DFT results

TiMo₂ [P4/nmm]
functional: OFR2
density of states within about 0.2 eV of the Fermi energy: 1.011 states/eV per atom

BaCaAuP [F4̄3m]
functional: HSE12s
calculated band gap: 0.82 eV

K₄NiP₂S₈ [P1̄]
functional: PBEsol
remark: without LO-TO splitting
top zone-centre optical mode: 583 cm^-1

CuPt-ordered GaP₀.₅As₀.₅ [R3m]
functional: TPSSh
calculated band gap: 1.75 eV
measured: GaP0.5As0.5 (alloy, F-43m): band gap 2.0 eV (300 K)

Ba₂AlNbO₆ [P4/mmm]
functional: PBEsol
remark: doubtful
mean high-frequency relative permittivity: 5.334
long-wavelength index of refraction (isotropic average): 2.310

La₃MnN [P4/mmm]
functional: PBEsol
a-axis lattice constant: 3.755 Å
cell length c: 8.038 Å
volumetric mass density: 7.114 g/cm^3
average nearest-neighbor distance ⟨dNN⟩: 2.600 Å
mean interatomic distance between manganese and its 8 nearest neighbouring atoms: 3.103 Å

Sn₂Ge₂Se₃Te [Pm], under uniaxial strain of +1.5% in the [010] direction
functional: rVV10
calculated lowest direct band-gap energy E_dir: 0.570 eV

PuCl3 [P63/m]
functional: PBEsol
softest optical mode frequency at q = 0 (negative if unstable): 52.14 cm^-1

Sr2Ag6Al3Ga [P-6m2]
functional: HSE06
Γ-point frequency of the computational cell's topmost phonon branch: 272.6 cm^-1
mixing enthalpy with respect to P6/mmm SrAg₃Ga₂ and P6/mmm SrAg₃Al₂: 1.325 meV/atom

Ba4AgAu3As2P2 [Imm2]
functional: HSE06
remark: doubtful: it includes the strain energy of another functional's geometry
mixing enthalpy with respect to P6̄m2 Ba₂Ag₂AsP and P6̄m2 Ba₂Au₂AsP: 0.861 meV/atom

PbCr2O6 [P-31m]
functional: HSE12s
V/N: 11.7 A^3/atom

ordered Sn₀.₂₅Si₀.₇₅ [Cm], +3% biaxial (001) strain at constant perpendicular cell length
functional: mBJ
calculated band gap: 0.96 eV